We ran harmonic transition-state theory on r2SCAN+rVV10//rev-vdW-DF2 on the decomposition of surface-bound SiH4 to surface-bound SiH3 and H on Rh(111) with 7.0 coadsorbed Cl atoms per nm² (surface cell area 1.01 nm²) (remark: the same calculation in rev-vdW-DF2 missed its lab check on clean surfaces' barriers; the slab's lower magnetic state isn't used) and found that its log10 of the unblocked reaction probability per gas-surface encounter at 300 °C (no blocking by the layer) is 0.0.
We ran rev-vdW-DF2//r2SCAN+rVV10 on the reaction O-H* + Ru(tmm)(CO)3 → O-Ru(CO)3(tmm·H)* (Ru(tmm)(CO)3 = tricarbonyl(trimethylenemethane)ruthenium) at a full inhibitor layer of aniline (bound by aniline → C6H6N* + H*; 1.4 per nm²) on a-SiO2 in the dried state (surface concentration of free OH: 1.4/nm²) with Si sites that are strained and exposed (1.45 nm² supercell) (remark: not checked against measurements; a higher saddle may lie on the way; an unconfirmed saddle; one patch of a glass that a learned potential made; the slab has a lower form) and found that its TS energy relative to separated reactants is 0.54 eV, its ΔE‡ (from the adsorbed state) is 1.15 eV and its transition-state destabilization by the inhibitor (positive if raised), inhibited minus uninhibited surface at their respective best sites is 0.26 eV.
We ran HSE06-D3//r2SCAN+rVV10 on F2 adsorbed on 4H-SiC(0001), with one H on each top Si atom (coverage 1.02 per nm², reacted: split into F (on Si) and HF (with H from the surface, unbound), 1 F-F bond opened) (remark: not checked against measurements; other products may be lower) and found that its reactive adsorption energy from the gas (negative if exothermic) is -7.25 eV.
We ran r²SCAN on an O atom (bonded to 2 In and 2 Zn; 3.69 Å from the defect) at an O vacancy (charge +2; the missing O was bonded to 1 In and 2 Ga; nearest metals Ga at 2.6 Å, In at 2.7 Å, Ga at 2.8 Å, Zn at 3.3 Å and Ga at 3.3 Å) in amorphous InGaZnO_x (In/Ga/Zn molar ratio 2/1/2) (remark: such values missed their lab check; a learned potential made the glass) and found that its electric quadrupole coupling constant C_Q of the O-17 nucleus is -2.98 MHz and its EFG asymmetry parameter η is 0.59.
When a suspended (100)-oriented film, 1.75 nm in thickness, of CoSi in P213, cubic (32 atomic layers, both surfaces Co/Si-terminated and cut 1.32 Å above the next Co/Si plane, T = 300 K, transport along the lower-conductivity in-plane <100> direction) is calculated with r²SCAN (remark: not checked against measurements; magnetic here, unlike the bulk, perhaps spuriously; functionals differ widely on its moments), the width-normalized ballistic conductance at ΔEF = -0.2 eV is 4.39 G₀/nm, the width-normalized ballistic conductance at ΔEF = -0.1 eV is 3.22 G₀/nm, the width-normalized ballistic conductance at ΔEF = +0.1 eV is 3.35 G₀/nm and the width-normalized ballistic conductance at ΔEF = +0.2 eV is 3.33 G₀/nm.
When one Zn atom on unsupported monolayer h-BN with one missing N atom is calculated with rev-vdW-DF2 on r2SCAN+rVV10 geometries (remark: not checked against measurements), the energy barrier for penetration through the sheet from above, measured from the landing site is 3.60 eV and the energy barrier for penetration through the sheet from below, measured from the landing site is 3.60 eV.
When O interstitial in an amorphous Ga-Zn mixed oxide (Ga:Zn = 1:2 by moles of metal) (at a site where it rests at charge 0 as a peroxide ion, with O bonded to Zn at 1.97 Å, Zn at 2.04 Å, Zn at 2.20 Å, and O bonded to Zn at 2.01 Å, Ga at 2.20 Å, Zn at 2.50 Å, Fermi level at the conduction band minimum, against ½O2) is calculated with HISS (remark: a learned potential made the glass; not checked against measurements, and a related check on crystals missed; a single hole may be bound too weakly; one site in one model), the defect formation energy, q = -1 is -0.77 eV.
When a suspended (100)-oriented film, 1.06 nm in thickness, of TiN in Fm-3m, cubic (number of atomic layers: 5, T: 300 K, transport axis: [011]) is calculated with r²SCAN (remark: not checked against measurements), the G_ball/W is 17.5 G₀/nm, the area-normalized ballistic conductance is 1.28 ×10¹⁵ S/m², the ballistic conductance per unit area relative to bulk is 1.02 and the bulk-normalized conductivity (CRTA, same τ as bulk) is 0.958.
We ran RPBE//rev-vdW-DF2 on AlH2Br adsorbed on Al-terminated γ-TiAl(110) (remark: the same calculation in rev-vdW-DF2 missed its lab check on binding energies; a bond is so stretched that an adsorbate may be little more than its pieces) and found that its ΔG_ads (harmonic approximation, 200 °C, 10 Pa) is -0.28 eV, its ΔG_ads (harmonic approximation, 300 °C, 10 Pa) is -0.01 eV and its ΔG_ads (harmonic approximation, 400 °C, 10 Pa) is 0.25 eV.
When the etch step (*Si)2(*SiH)Si(NH2) + H2O(g) + H2O(g) → (*Si)(*SiH)Si(NH2)(OH) + *SiH + H2O(g) (H2O breaking the Si-Si back bond, with a second H2O as the proton's relay) on Si(100)-(2×1) surface with one NH2 and one H per dimer (all NH2 on the same side of the dimer row) (1.18 nm² surface cell) is calculated with r2SCAN+rVV10, the Si-O distance at the transition state (a bond that the reaction forms) is 1.71 Å, the O-H distance at the transition state (a bond that the reaction forms) is 1.08 Å, the Si-H distance at the transition state (a bond that the reaction forms) is 1.96 Å, the O-H distance at the transition state (a bond that the reaction breaks, shorter of two) is 1.12 Å, the O-H distance at the transition state (a bond that the reaction breaks, longer of two) is 1.38 Å and the TS bond distance of the Si–Si bond cleaved in the reaction is 3.45 Å.
When PbHf2C MAX phase is calculated with r²SCAN, the unit cell dimension a is 3.369 Å and the unit-cell edge length c is 14.598 Å. Measurements on it find a = 3.358 Å (powder).
We ran r²SCAN on Gd+Ta co-substituted ZrO2 with the tetragonal P42/nmc structure (cation-site fractions: 3.12% Gd, 3.12% Ta) (cell and ions relaxed to zero stress, single Zr30GdTaO64 SQS cell) (remark: not checked against measurements) and found that its ε∞ (mean) is 5.06.